| Formula | Symmetry | Case | Method | Remark | Result | measured |
|---|---|---|---|---|---|---|
| Na2Te | Fm-3m | +1.6% axial strain in the [111] direction | SCAN | doubtful: the cell may not be fully relaxed | volume 32 Å³/atom | unstrained Na2Te (Fm-3m): volume = 32.42 Å³/atom (diffraction) |
| CSi2N4 | P2_1/m | under uniaxial strain of +2% in the [010] direction, other dimensions fixed | GGA-PBEsol | - | energy relative to the unstrained cell 5.578 meV/atom; uniaxial stress, positive in tension 9.674 GPa | - |
| NiPdTi2Si4 | Pm | P = 3 GPa | GGA-PBEsol | - | density of states within about 0.2 eV of the Fermi level 0.441 states/eV per atom | - |
| Mg4TeSeS2 | Cm | - | r²SCAN | - | volume 26 Å³/atom | - |
| PbAg2SbI | P3m1 | in the Ag2PbAsI lattice | HSE06@PBE | - | theoretical band gap 0.6 eV | - |
| Ni3Pd3FeMn | Pmmm | - | GGA-PBEsol | - | density of states within about 0.2 eV of the Fermi level 0.679 states/eV per atom; spin polarisation near the Fermi level -38.04 %; largest spin moment on one atom 3.634 μB | - |
| MnP-type WP | Pnma | P = 6 GPa | r²SCAN+SOC | - | density of states within about 0.2 eV of the Fermi level 0.368 states/eV per atom | - |
| PTaO4 | Cmmm | - | GGA-PBE | without LO-TO splitting | top optical phonon 629 cm-1 | - |
| ScCuTe2 | P3m1 | +2% uniaxial strain along [11-20] | PET-OMat-S+D3(BJ) (machine-learned potential) | - | volume 25 Å³/atom | - |
| AgCuHgI4 | P222 | +2.4% biaxial strain in the (100) plane, other dimensions held | GFN1-xTB (tight binding) | - | lowest optical phonon at the zone centre (negative if imaginary) 42.93 cm⁻¹ | - |
| WTi3Si4 | Pmmm | - | GGA-PBEsol | - | density of states within about 0.2 eV of the Fermi level 0.553 states/eV per atom | - |
| VN | Fm-3m | P = 10 GPa | GGA-PBEsol | - | density of states within about 0.2 eV of the Fermi level 0.786 states/eV per atom; mean Fermi velocity 4.687 10⁵ m/s | - |